Calculated properties

DFT (LDA) run on orthorhombic GaS in #58 finished: volume per atom = 19.1 Å³ per atom; vs experimental value: GaS (P63/mmc): volume = 21.57 Å³/atom (diffraction)
DFT-r2SCAN run on hexagonal KGeSb in #186 finished: volume per atom = 32.1 Å³ per atom